DFT results

- VPtNi (Imm2, no. 44), ε_biax = -2.4% in the (010) plane: GGA-PBE volume 12.9 Å³/atom
- Y₃InN₄ (Cmmm, no. 65): PW91 (remark: doubtful: it includes the strain energy of another functional's geometry) formation energy -1.23 eV/atom
- ZrMn4Al8 (I4/mmm), at 8 GPa: DFT-LDA density of states within about 0.4 eV of the Fermi level 0.588 states/eV per atom
- W2Mo2S5Se3 (Pm), +2.4% uniaxial strain along [100]: GW (G0W0@PBE) computed smallest direct gap 1.733 eV
- P₄O₄SeTe (C2/m, no. 12): PBE+D3(BJ) volume 19.3 Å³/atom
- TaCrN2 (P-6): LAK density of states within about 0.4 eV of the Fermi level 0.364 states/eV per atom, spin polarisation near the Fermi level 41.18 %, largest spin moment on one atom 1.961 μB
- InGaSb2 (Pm): GGA-PBEsol volume 31.6 Å³/atom
- Tl5Te3 (I4/mcm), -2% biaxial strain in the (100) plane: PET-OMat-S (machine-learned potential) volume 32.8 Å³/atom; vs experiment: unstrained Tl5Te3 (I4/mcm): volume 31.44 Å³/atom (diffraction)
- LiYInP2 (Pmmm): GGA-PBE (remark: doubtful: the k-mesh, or the interpolation on it, may be too coarse) density of states within about 0.2 eV of the Fermi level 0.306 states/eV per atom
- InGaO₃ (R3, no. 146), R3-ordered, unlike-pair fraction 88%: PW91 (remark: doubtful: it includes the strain energy of another functional's geometry) formation energy -1.75 eV/atom
- Cd₂MnZnTe₄ (Cm, no. 8), under uniaxial strain of +3% in the [100] direction: r2SCAN0 computed band gap 2.54 eV
- Sn₄S₅Se₃ (R3m, no. 160): MACE-MPA-0 (machine-learned potential) formation energy -0.38 eV/atom
- In2AlGaO6 (R3): DFT-LDA hole mass (harmonic mean over directions) 1.673 m_e
- PdPtNi2 (P2/m): GGA-PBEsol net magnetic moment 0.50 μB/atom
- GaAl₃O₆ (Pm, no. 6): rSCAN (remark: doubtful: it includes the strain energy of another functional's geometry) formation energy -2.93 eV/atom
- PtBi₄ (P4/nbm, no. 125), +1.8% shear deformation between [110] and [001]: GGA-PBE energy relative to the unstrained cell 0.066 meV/atom, shear stress 0.071 GPa
- Cu3PAs (P-6m2), at 2 GPa: GGA-PBE density of states within about 0.2 eV of the Fermi level 0.745 states/eV per atom
- FeB-type titanium monosilicide, under uniaxial strain of +1.5% in the [010] direction: MACE-MPA-0 (machine-learned potential) energy relative to the unstrained cell 1.879 meV/atom, uniaxial stress, positive in tension 2.737 GPa
- GeSiP₂ (R3m, no. 160): rev-vdW-DF2 volume 23.3 Å³/atom
- YScSi₂O₇ (C2, no. 5): GGA-PBEsol volume 12.1 Å³/atom
- CuNiF₄ (Cmmm, no. 65), under uniaxial strain of +3% in the [100] direction: WC net magnetic moment 0.41 μB/atom
- WRuSi₄ (C2/m, no. 12): BLYP volume 14.3 Å³/atom
- In₂AlBN₄ (Cm, no. 8): GGA-PBE mean electron effective mass 0.14 m_e
- Mg₅ZnSe₆ (R3, no. 146): HSE06@PBE computed smallest direct gap 3.187 eV
- NbSTe (P-6m2): DFT-LDA (remark: doubtful: it includes the strain energy of another functional's geometry) formation energy -0.83 eV/atom
- rutile tin dioxide, ε_biax = +1.5% in the (001) plane: GGA-PBEsol mean electron effective mass 0.16 m_e; vs experiment: unstrained SnO2 (P42/mnm): electron mass 0.3 m_e (density-of-states)
- AuAg (R-3m, no. 166): DFT-LDA density of states within about 0.2 eV of the Fermi level 0.262 states/eV per atom, mean Fermi velocity 13.98 10⁵ m/s, shear modulus (Hill average) 32.91 GPa, Young's modulus (Hill average) 92.46 GPa, Poisson's ratio (Hill average) 0.405, longitudinal speed of sound in a polycrystal 3.645 km/s
- In₄GaP₅ (Imm2, no. 44): GGA-PBEsol longest distance from In to its first shell of neighbours 2.550 Å
- IrCS₄ (P2₁/c, no. 14): GGA-PBEsol lattice constant a 6.939 Å, lattice constant b 5.670 Å, lattice constant c 5.706 Å, density 5.241 g/cm³, mean distance to the nearest neighbour 1.896 Å, β of the conventional cell 110.2 °
- SiO2 (P6222), +1.2% biaxial strain in the (0001) plane: GGA-PBEsol lattice constant a 5.141 Å, lattice constant c 5.478 Å, density 2.387 g/cm³, mean distance to the nearest neighbour 1.619 Å, shortest distance from O to its first shell of neighbours 1.619 Å, longest distance from O to its first shell of neighbours 1.619 Å; vs experiment: unstrained SiO2 (high-quartz, P6422): a = 5.02, c = 5.48 Å (high-temperature form); unstrained SiO2 (β-quartz, P6222): density 2.53 g/cm³
- FePd (R-3m): GGA-PBEsol volume 13.3 Å³/atom
- ZrCd₂ (Fd-3m, no. 227), with the lattice vectors of ZrZn₂: PET-OMat-S (machine-learned potential) bulk modulus 250 GPa